Calculated properties

compound; symmetry; case; method; remark; volume per atom [Å³ per atom]; experimental value
magnesium scandium sulfide (MgSc2S4); No. 227; initially I-42d; LDA; -; 20.5; volume = 21.43 Å³/atom (diffraction)
aluminum selenide (Al2Se3); No. 146; -; PBE+D4; -; 24.3; Al2Se3 (Cc): volume = 24.63 Å³/atom (diffraction)
ordered GaAs0.25Sb0.75; No. 8; under 1.5 GPa; LDA; -; 26.1; -
Ge5C3; No. 156; under 8 GPa; PBEsol; -; 14.2; -
Hf3SSe5; No. 146; -; r2SCAN+D3(BJ); -; 24.6; -
wurtzite aluminum antimonide; -; -1.5% isotropic strain within the (0001) plane; LDA; -; 27.7; unstrained AlSb (F-43m): volume = 28.86 Å³/atom (diffraction)
Mn2BiAs; P-6m2; -; SevenNet-l3i5 (machine-learned potential); -; 19.9; -
Sc3GaO6; No. 146; -; LDA; -; 10.7; -
ZnGeO2; P4/nmm; -; rev-vdW-DF2; -; 13.6; -
AlIn2PAs2; No. 8; under 3 GPa; PET-OMat-S (machine-learned potential); -; 25.1; -
cubic perovskite lead metastannate; -; -; PBE; -; 14.1; PbSnO3 (Fd-3m): volume = 15.39 Å³/atom (diffraction)
rock-salt niobium carbide; No. 225; under 3 GPa; PBEsol; -; 10.9; NbC (Fm-3m) at ambient pressure: volume = 11.16 Å³/atom (diffraction)
indium phosphide (InP); -; -1% isotropic strain within the (001) plane; Vashishta (force field); -; 25.0; unstrained InP (F-43m): volume = 25.03 Å³/atom (diffraction)
Ni2Mo2W; No. 12; -; PET-OMat-S (machine-learned potential); -; 13.9; -
W2MnSi; No. 225; -; MACE-MPA-0 (machine-learned potential); not the ground state; 13.7; -
Hg3Cd3MgTe7; No. 160; -1% isotropic strain within the (0001) plane; PET-OMat-S (machine-learned potential); -; 35.9; -